{"formula": "Li2O", "sg": "Pnma, No. 62", "case": "(100) slab", "xc": "DFT (r2SCAN)", "surface energy [J/m2]": 0.8}
{"formula": "Sr2TeF2", "sg": "I4/mmm", "xc": "diffusion Monte Carlo on cohesion (with LDA's fixed nodes)", "cohesive energy by diffusion Monte Carlo [eV per atom]": 4.86}
{"formula": "RuVTe3", "sg": "P21/m", "xc": "r²SCAN+rVV10", "largest atomic moment [μB]": 1.33, "magnetisation [T]": 0.00, "size of the spin polarisation at Fermi level [%]": 0.00, "lead of parallel spins over the best other order [meV per magnetic atom]": -7}
{"formula": "CsCl-type CoBe", "xc": "DFT (r2SCAN)", "volume [Å³/atom]": 9, "lab value": "volume 8.85 Å³/atom (diffraction)"}
{"formula": "K2FeO4", "sg": "Pnma, No. 62", "xc": "r²SCANh", "largest atomic moment [μB]": 1.36, "magnetisation [T]": 0.00, "lead of parallel spins over the best other order [meV per magnetic atom]": -1}
{"formula": "SrTi(BO3)2", "sg": "R-3, No. 148", "xc": "DD-r²SCANH with spin-orbit coupling", "excess of the least direct gap over the band gap by DD-r2SCANH [eV]": 0.12}
{"formula": "RhAs2", "sg": "P21/c, No. 14", "case": "temperature: 300, doping: 20", "xc": "r²SCAN's bands with HSE06's correction to the gap (with spin-orbit coupling)", "calculated band gap with spin-orbit coupling, negative for an overlap [eV]": 0.69}
{"formula": "1T-CrSe2", "xc": "DFT (r2SCAN)", "largest atomic moment [μB]": 2.67, "magnetisation [T]": 0.43, "size of the spin polarisation at Fermi level [%]": 52, "lead of parallel spins over the best other order [meV per magnetic atom]": 9}
{"formula": "YFe3Al9", "sg": "C2/m, No. 12", "case": "(021) slab", "xc": "DFT (r2SCAN)", "surface energy [J/m2]": 1.4}
{"formula": "LaMg2Ni", "sg": "Cmcm, No. 63", "case": "(010) slab, no spin", "xc": "r²SCAN+rVV10", "work function [eV]": 2.8}
{"formula": "YPaC2", "sg": "R-3m, No. 166", "xc": "DFT (r2SCAN)", "bulk modulus [GPa]": 158}
{"formula": "Hg2GeSiAs4", "sg": "I-4, No. 82", "xc": "hybrid DFT (HSE06)", "remark": "without spin-orbit coupling", "calculated band gap [eV]": 0.1}
{"formula": "MgZr2O5", "sg": "C2/c", "xc": "hybrid DFT (HSE06)", "calculated least direct gap [eV]": 6.06}
{"formula": "NaBaAs", "sg": "P-62m, No. 189", "xc": "DFT (r2SCAN)", "net moment [μB/atom]": 0.0}
{"formula": "Mo2Cr21C6", "sg": "Fm-3m", "xc": "DFT (r2SCAN)", "bulk modulus [GPa]": 87}
{"formula": "Gd2CoOs3Ge4", "sg": "P-4m2, No. 115", "xc": "DFT (r2SCAN)", "remark": "the magnetic order is undecided", "largest atomic moment [μB]": 7.10, "magnetisation [T]": 0.00, "size of the spin polarisation at Fermi level [%]": 0.00, "lead of parallel spins over the best other order [meV per magnetic atom]": -2}